Calculations on CuO4SnZn2 (No. 12) (under biaxial strain of +1.5% in the (001) plane) with PBE yield a unit-cell parameter a of 11.93 Å, a lattice parameter b of 3.349 Å, a cell length c of 6.320 Å, a mass per unit volume of 5.772 g/cm3, an average nearest-neighbor distance ⟨dNN⟩ of 1.958 Å and a minimum first-shell coordination distance d_min of Sn of 2.127 Å.
Calculations on zinc-blende CdS (F-43m) with PBE+D3(BJ) yield an energy difference ΔE with respect to the wurtzite phase of 0.96 meV/atom.
Calculations on InS (P63/mmc) with MACE-MPA-0+D3(BJ) (machine-learned potential) yield a volume of 27.1 Å³ per atom. As measured, InS (Pnnm) has a volume of 23.29 Å³/atom (diffraction).
Calculations on Al2GaInOS5 (No. 1) (under biaxial strain of +3% in the (001) plane, other dimensions fixed) with r²SCAN (remark: doubtful) yield a hole conductivity effective mass (directional harmonic mean) of 1.086 m₀.
Calculations on a sheet of ordered Sn0.5Ge0.5Te (biaxial in-plane strain ε = +4%) with LDA yield a hole conductivity effective mass (directional harmonic mean) of 0.232 m₀, a strain energy of 27.10 meV/atom and a mean normal membrane stress (tension positive) of 2.042 N/m.
With GFN1-xTB (tight binding), we obtain for h-boron nitride (ε_[11-20] = -1%, uniaxial) a strain energy of 2.255 meV/atom and a uniaxial tensile stress (negative in compression) of -7.927 GPa.
With PBEsol, we obtain for ordered Hg0.5Zn0.5Se (No. 156) a bulk modulus B of 56 GPa.
With PBE, we obtain for GeSiW (No. 65) (under biaxial strain of -2.4% in the (001) plane) a d_max from Si to its first coordination shell of 2.704 Å and a strain along the (001) plane normal of 0.879 %.
With PBE, we obtain for a sheet of GeSc2SeTe3 a heat of formation of -0.96 eV per atom.
With LDA, we obtain for FeB-type TiSi (Pnma) a DOS within ~0.2 eV of EF of 0.320 states/eV per atom.
Calculations on GaInPSb (No. 160) (shear strain of +6.75% between the [0001] and [1-100] directions) with LDA yield a DOS within ~0.2 eV of EF of 0.140 states/eV per atom, a strain energy of 9.112 meV/atom and a shear stress component of 1.575 GPa.
With r²SCAN, we obtain for lanthanum aluminum oxide (LaAlO3) (No. 140) a heat of formation of -3.69 eV per atom. When LaAlO3 (perovskite, R-3c) is measured, the formation enthalpy is -1801.6 kJ/mol (298 K).
With PBE, we obtain for Sn3Si (P3m1) a unit-cell parameter a of 4.475 Å, a cell length c of 22.20 Å, a mass per unit volume of 4.971 g/cm3, an average nearest-neighbor distance ⟨dNN⟩ of 2.707 Å, a minimum first-shell coordination distance d_min of Si of 2.636 Å and a d_max from Si to its first coordination shell of 2.706 Å.
Calculations on tetragonal perovskite potassium niobium oxide (ε_[100] = +0.8%, uniaxial) with PBEsol yield a calculated energy band gap of 1.53 eV.
With PBEsol, we obtain for OPb4Sb2 (No. 139) a heat of formation of -0.24 eV per atom.
With PBE+U, we obtain for RbNaCrO3 (Cmcm) a largest on-site spin moment of 2.130 μB.
With PBE, we obtain for C2N4Nb3Zr3 (No. 99) (under biaxial strain of -1.5% in the (001) plane) a DOS within ~0.4 eV of EF of 0.350 states/eV per atom and a direction-averaged in-plane stress σip (positive for tension) of -11.41 GPa.
Calculations on ordered In0.5Ga0.5Bi (No. 115) (in the unit cell of InGaSb2) with PBEsol (remark: doubtful) yield a DOS within ~0.2 eV of EF of 0.077 states/eV per atom.
Calculations on InGa7Se8 (P3m1) (+1.2% shear strain between [1-100] and [0001]) with PET-OMAD-S+D3(BJ) (machine-learned potential) yield a strain energy of 0.156 meV/atom and a shear stress component of 0.174 GPa.
With MACE-MPA-0+D3(BJ) (machine-learned potential), we obtain for CO6Ti2 (No. 5) a polycrystalline shear modulus in the Voigt-Reuss-Hill approximation of 15.10 GPa, a Hill-averaged Young's modulus of 39.59 GPa, a Hill-averaged Poisson ratio of 0.311, a polycrystalline P-wave velocity of 4.424 km s⁻¹, a shear sound speed (polycrystalline) of 2.316 km s⁻¹ and a θD^el of 325.1 K.
With r²SCAN, we obtain for NbRu2Al (P4/mmm) (+6.75% shear strain between [110] and [001]) a calculated energy band gap of 0.00 eV.
With MACE-MPA-0 (machine-learned potential), we obtain for aluminium tantalate (AlTaO4) (No. 109) a volume of 10.6 Å³ per atom. Measurements on AlTaO4 (C2/m) find a volume of 11.73 Å³/atom (diffraction).
Calculations on Al5C6Ga5N2 (No. 156) (shear strain of +3.6% between the [11-20] and [1-100] directions) with PBEsol yield a strain energy of 5.177 meV/atom and a shear stress component of 3.919 GPa.
Calculations on AlO6Y3 (No. 146) (under biaxial strain of +0.8% in the (0001) plane) with HSE06@PBE yield a calculated direct gap Eg,dir of 6.295 eV.
Calculations on Al2SnWO8 (Cm) (+1.12% shear strain between [100] and [010]) with PBE yield a calculated energy band gap of 2.00 eV.
Calculations on C5NbTa2W2 (No. 166) (under biaxial strain of -3% in the (0001) plane) with PBEsol yield a unit-cell parameter a of 3.020 Å, a cell length c of 39.15 Å, a mass per unit volume of 14.21 g/cm3, an average nearest-neighbor distance ⟨dNN⟩ of 2.165 Å, a minimum first-shell coordination distance d_min of C of 2.141 Å and a d_max from C to its first coordination shell of 2.201 Å.
With HSE06@PBE, we obtain for wurtzite cadmium(II) telluride (No. 186) a calculated energy band gap of 1.54 eV. Experimentally, CdTe (P63mc) has a band gap of 1.47 eV (film, UV-Vis absorption).
With optB88-vdW, we obtain for HfWTi2O8 (Cmmm) a calculated energy band gap of 0.00 eV.
With rev-vdW-DF2, we obtain for As2I2MoW (No. 187) a mass per unit volume of 8.864 g/cm3, an average nearest-neighbor distance ⟨dNN⟩ of 2.686 Å, a unit-cell parameter a of 3.384 Å, a cell length c of 12.91 Å and a mean bond length between the As site and its 3 nearest neighbours of 2.558 Å.
Calculations on Mo2Si2Zr (No. 139) with PBE (remark: doubtful: it includes the strain energy of another functional's geometry) yield a heat of formation of -0.36 eV per atom.
With PET-OMAD-S (machine-learned potential), we obtain for Al2Zn (No. 164) (under biaxial strain of -1% in the (0001) plane) (remark: without LO-TO splitting) an ω_max(Γ) of 279 cm⁻¹.
With PBE, we obtain for B2InN4Y (No. 8) a mean bond length between the B site and its 5 nearest neighbours of 1.956 Å.